{"compound": "Ga2NP", "space_group": "No. 160", "method": "DFT-PBE", "formation energy from the elements [eV/atom]": -0.18}
{"compound": "TiRhAl2", "space_group": "No. 139", "method": "WC", "magnetization M [μ_B/atom]": 0.32}
{"compound": "Mg3Ir", "space_group": "No. 194", "system": "under biaxial strain of +3% in the (0001) plane", "method": "DFT-r2SCAN", "D(E) averaged from about 0.2 eV below to about 0.2 eV above EF [states/eV per atom]": 0.344}
{"compound": "ZrMn2", "space_group": "No. 227", "method": "DFT-r2SCAN", "remark": "doubtful", "average volume per atom [Å³/atom]": 15.0}
{"compound": "WCr3O8", "space_group": "No. 6", "method": "DFT-PBEsol", "magnetization M [μ_B/atom]": 0.62}
{"compound": "SnGeS2", "space_group": "Cm", "method": "PW91", "average volume per atom [Å³/atom]": 23.1}
{"compound": "Nowotny–Juza LiZnP", "system": "[001] axis strained uniaxially by +0.5%", "method": "DFT (LDA)", "average volume per atom [Å³/atom]": 14.8, "lab value": "unstrained LiZnP (F-43m): volume 16.08 Å³/atom (diffraction)"}
{"compound": "ScFe3Co8Ga4", "space_group": "No. 166", "method": "DFT-PBE", "largest local magnetic moment (spin contribution) [μB]": 2.770}
{"compound": "W2Mo2Se7Te", "space_group": "No. 156", "system": "under biaxial strain of +2% in the (0001) plane", "method": "PBE+D3(BJ)", "strain along the (0001) plane normal [%]": -0.784}
{"compound": "PrCoMnSi2", "space_group": "No. 119", "method": "DFT-PBEsol", "magnetization M [μ_B/atom]": 0.11}
{"compound": "NbWAsP3", "space_group": "No. 8", "system": "under biaxial strain of +2.4% in the (001) plane", "method": "DFT-PBEsol", "cell parameter a [Å]": 9.002, "lattice parameter b [Å]": 3.299, "length of lattice vector c [Å]": 7.465, "theoretical density [g/cm³]": 7.722, "average nearest-neighbor distance [Å]": 2.467, "shortest As–X distance (X in the first shell) [Å]": 2.609}
{"compound": "TaVN2", "space_group": "No. 174", "method": "DFT-PBE", "average volume per atom [Å³/atom]": 10.4}
{"compound": "TaSiC2", "space_group": "P3m1", "method": "DFT (LDA)", "cell parameter a [Å]": 3.183, "length of lattice vector c [Å]": 16.39, "theoretical density [g/cm³]": 8.076, "average nearest-neighbor distance [Å]": 1.949, "shortest Ta–X distance (X in the first shell) [Å]": 2.024, "longest Ta bond length in the first coordination shell [Å]": 2.139}
{"compound": "Ta3SbN4O4", "space_group": "No. 8", "method": "rSCAN", "remark": "doubtful", "reciprocal of the direction-averaged inverse hole effective mass [m_e]": 1.172}
{"compound": "BaPdNiAs2", "space_group": "No. 119", "system": "under biaxial strain of +0.5% in the (110) plane", "method": "DFT-PBEsol", "D(E) averaged from about 0.2 eV below to about 0.2 eV above EF [states/eV per atom]": 0.706, "strain energy per atom [meV atom⁻¹]": 0.200, "⟨σ∥⟩ (tension positive) [GPa]": 0.299}
{"compound": "HfZr2Se6", "space_group": "No. 12", "system": "[100] axis strained uniaxially by +2.4%", "method": "SevenNet-l3i5+D3(BJ) (machine-learned potential)", "strain energy per atom [meV atom⁻¹]": 3.574, "applied uniaxial stress (σ > 0 for tension) [GPa]": 1.964}
{"compound": "VB2", "space_group": "No. 191", "system": "keeping the TaB2 lattice", "method": "DFT-r2SCAN", "bulk modulus [GPa]": 144, "lab value": "unstrained VB2 (P6/mmm): bulk modulus 286 GPa"}
{"compound": "Pb2BiTaO6", "space_group": "No. 123", "method": "DFT-PBEsol", "formation energy from the elements [eV/atom]": -1.53}
{"compound": "V2O4Se", "space_group": "No. 12", "system": "P = 6 GPa", "method": "MACE-MPA-0 (machine-learned potential)", "average volume per atom [Å³/atom]": 18.1}
{"compound": "TaNb6N7", "space_group": "R-3", "system": "at 9 GPa", "method": "DFT-PBEsol", "average volume per atom [Å³/atom]": 10.3}
{"compound": "NaSnFBr2", "space_group": "P4/mmm", "method": "DFT-PBEsol", "average volume per atom [Å³/atom]": 30.5}
{"compound": "Cd2AsBr", "space_group": "No. 156", "system": "under biaxial strain of +1% in the (0001) plane", "method": "DFT-PBE", "minimum optical phonon frequency ω_min at the Γ point (imaginary modes negative) [cm⁻¹]": 27.51}
{"compound": "Hf6AlSiC4", "space_group": "No. 187", "system": "keeping the Ti6AlSiC4 lattice", "method": "revPBE", "D(E) averaged from about 0.4 eV below to about 0.4 eV above EF [states/eV per atom]": 0.256}
{"compound": "PbSi2CGe2", "space_group": "No. 156", "method": "DFT-PBE", "formation energy from the elements [eV/atom]": 0.54}